Simulation summary

cubic Ti3AlB (titanium aluminum boride) (Pm-3m)
functional: PET-OMat-S (machine-learned potential)
volume per atom: 15.6 Å^3/atom

rhombohedral Zr3CN (R3c), +3% equibiaxial strain in (0001)
functional: LDA (VWN)
D(E) averaged from about 0.2 eV below to about 0.2 eV above EF: 0.781 states/eV per atom

rhombohedral Al-Ag compound AlAg (R-3m)
functional: MACE-MPA-0 (machine-learned potential)
E_f: -0.05 eV per atom

cubic Lu2Si2O7 (Fd-3m), under uniaxial strain of +1% in the [110] direction, other dimensions fixed
functional: HSE06@PBE
calculated Eg: 7.12 eV
measured: unstrained Lu2Si2O7 (C2/m): optical gap = 7.15 eV (10 K, exciton peak in synchrotron VUV luminescence excitation)

triclinic Na6AsPS4Se4 (P1), +1% equibiaxial strain in (001)
functional: PBEsol+D3(BJ)
hole eff. mass (directional harmonic avg.): 0.880 m₀

rock-salt HfN (Fm-3m)
functional: LDA
D(E) averaged from about 0.2 eV below to about 0.2 eV above EF: 0.292 states/eV per atom
⟨vF⟩: 11.31 10⁵ m/s

FeSi-type OsSi (P213)
functional: r²SCAN
volume per atom: 13.5 Å^3/atom
measured: volume = 13.22 Å³/atom (diffraction)

hexagonal Hf-Cr-Al compound Hf3Cr2Al3 (P63/mcm)
functional: MACE-MPA-0 (machine-learned potential)
E_f: -0.22 eV per atom

monoclinic MgZn2O3 (magnesium zinc oxide) (Cm), [010] axis strained uniaxially by +2%
functional: MACE-MPA-0 (machine-learned potential)
volume per atom: 12.4 Å^3/atom

HfNbTi2O8 (Pmmm)
functional: GGA-PBE
volume per atom: 11.6 Å^3/atom

trigonal Rh-Co compound RhCo2 (P-3m1)
functional: PET-OMat-S (machine-learned potential)
E_f: 0.07 eV per atom

cubic Li-Mg-Pt compound LiMg2Pt (Fm-3m)
functional: PET-OMAD-S (machine-learned potential)
polycrystalline longitudinal sound velocity: 4.269 km/s
polycrystalline transverse sound velocity: 2.313 km/s
Debye temperature derived from elastic moduli: 304.4 K

tetragonal PbTiO3 (P4mm)
functional: rVV10
remark: doubtful: it includes the strain energy of another functional's geometry
relative total energy (I4/m phase taken as zero): -23.93 meV atom⁻¹

BaScInSi2 (Cmmm), -2.4% biaxial strain in the (001) plane
functional: GGA-PBE
lattice parameter a: 10.71 Å
length of lattice vector b: 11.77 Å
c-axis lattice parameter: 3.933 Å
volumetric mass density: 4.733 g/cc
average nearest-neighbour interatomic distance: 2.766 Å
shortest Sc–X distance (X in the first shell): 2.768 Å

B2 TiAu (Pm-3m)
functional: LDA
D(E) averaged from about 0.2 eV below to about 0.2 eV above EF: 1.691 states/eV per atom
⟨vF⟩: 2.767 10⁵ m/s
max. atomic spin moment ms: 0.000 Bohr magnetons
measured: TiAu (orthorhombic Pmma): ordered moment = 0.15 μB (for Ti, neutron diffraction)

Hf2Ti3N5 (I4/mmm)
functional: GGA-PBEsol
E_f: -1.87 eV per atom

CoAg (Cmmm)
functional: GGA-PBE
lowest q = 0 optical phonon frequency ν_opt (minus sign if imaginary): -59.16 1/cm

trigonal Ag3FBr2 (P-3m1)
functional: RPBE
remark: without LO-TO splitting
highest phonon wavenumber at q = 0 (without LO–TO splitting): 177 1/cm

cubic Ti4PdPt3Si4 (titanium palladium platinum silicide) (P-43m)
functional: PBE0
calculated Eg: 2.29 eV

LaZn3Si2 (P6/mmm), started as P63/m
functional: GGA-PBE
remark: doubtful: it includes the strain energy of another functional's geometry
relative total energy (P6/mmm phase taken as zero): 3.20 meV atom⁻¹

trigonal GeC (P3m1)
functional: r2SCAN+D3(BJ)
lowest q = 0 optical phonon frequency ν_opt (minus sign if imaginary): 59.33 1/cm
average electronic part of the relative permittivity: 7.531
static refractive index n(0) averaged over directions: 2.744
refractive index difference ne − no: 0.036

In2GaAlSb4 (Pmm2)
functional: r2SCAN0
calculated Eg^dir: 1.408 eV

tetragonal SmCr9Ga4C (samarium chromium gallium carbide) (I4/mcm)
functional: GGA-PBE
volume per atom: 14.0 Å^3/atom

hexagonal MgS (magnesium sulfide) (P63mc)
functional: GGA-PBE
E_f: -1.42 eV per atom
measured: MgS (rock salt, Fm-3m): formation enthalpy = -346 kJ/mol